We ran r2SCAN, with HSE06's ε∞ on GdInO3 in P63cm and found that its static dielectric constant κ is 13.0.
When CuAlTe2 in I-42d is calculated with DFT (r2SCAN), the static dielectric constant κ is 10.1.
We ran hybrid DFT (HSE06) on BaCaTi2O6 in Amm2 and found that its static dielectric constant κ is 27.7.
We ran DFT (r2SCAN) on barium cadmium niobate in P-3m1 and found that its static dielectric constant κ is 77.6.
When Cu2Ta4O11 in C2/c is calculated with hybrid DFT (HSE06), the static dielectric constant κ is 56.1.
When La4Ga6O15 in Ima2 is calculated with DFT (r2SCAN), the static dielectric constant κ is 21.1.
When Cu2BeGeSe4 in I-4 is calculated with DFT (r2SCAN), the static dielectric constant κ is 12.3.
We ran r2SCANh on monoclinic zirconium dioxide and found that its static dielectric constant κ is 19.3. When it is measured, the static permittivity is 25 (monoclinic).
We ran hybrid DFT (HSE06) on olivine-type Ca2SiSe4 and found that its static dielectric constant κ is 8.1.
When Ag2HgI4 in P-42m is calculated with r2SCAN+rVV10, the static dielectric constant κ is 9.0.
When Cu2HgSiSeS3 in Pmn21 is calculated with r2SCANh, the static dielectric constant κ is 12.0.
We ran r2SCAN+U, with HSE06's ε∞ on Cs4FeMo3O12 in Cc and found that its static dielectric constant κ is 8.7.
When chalcopyrite AGSe is calculated with r2SCANh, the static dielectric constant κ is 9.7. Measurements on it find a static permittivity of 10.48 (along c).
We ran HSEsol on Zn3Al2Te6 in R3 and found that its static dielectric constant κ is 9.6.
When NaTlS2 in R-3m is calculated with r2SCANh, the static dielectric constant κ is 20.4.
We ran hybrid DFT (HSE06) on barium yttrium oxide in Pnma and found that its static dielectric constant κ is 18.1.
We ran r2SCANh on CdZn3O4 in P3m1 and found that its static dielectric constant κ is 9.2.
We ran HSEsol on Ca2PdH4 in Pnma and found that its static dielectric constant κ is 15.0.
We ran r2SCANh on rhombohedral perovskite lanthanum gallate and found that its static dielectric constant κ is 29.3. In experiments on LaGaO3 (Pnma), the static permittivity is 27 (by microwave measurement, on a polycrystal).
We ran r2SCANh on digallium triselenide in I41md and found that its static dielectric constant κ is 7.8.
When bismuth(III) sulfate in C2/c is calculated with hybrid DFT (HSE06), the static dielectric constant κ is 15.3.
When BaAg2GeS4 in I-42m is calculated with hybrid DFT (HSE06), the static dielectric constant κ is 10.7.
We ran r2SCAN, with HSE06's ε∞ on monoclinic gadolinia and found that its static dielectric constant κ is 24.3. Experimentally, Gd2O3 (Ia-3) has a static permittivity of 17.
When LaCuW2O8 in P-1 is calculated with hybrid DFT (HSE06), the static dielectric constant κ is 15.1.